crystal & space group & functional & remark & formation energy [eV per atom] & experimental value \\
\hline
GaAg$_5$Zr & P4/mmm & r2SCAN+SOC & - & 0.2 & - \\
nickel disilicide & Fm$\bar{3}$m & PBEsol & - & -0.5 & formation enthalpy -86.5 kJ/mol (298 K) \\
Ni$_4$PdCo & F$\bar{4}$3m & MACE-MPA-0 (machine-learned potential) & - & 0.1 & - \\
Ga$_2$AlCo$_3$ & P$\bar{3}$m1 & RPA@r2SCAN & - & -0.3 & - \\
AlZr$_2$Mg & P4/mmm & LDA & - & -0.2 & - \\
BiSbTe$_5$ & Cm & LDA & - & 0.0 & - \\
Hf3C2N & P-3m1 & LDA & doubtful: it includes the strain energy of another functional's geometry & -1.4 & - \\
barium monosilicide & Pnma & HSE06 & doubtful: it includes the strain energy of another functional's geometry & -0.5 & BaSi (Cmcm): formation enthalpy -100 kJ/mol (give or take 0.03, by Knudsen effusion) \\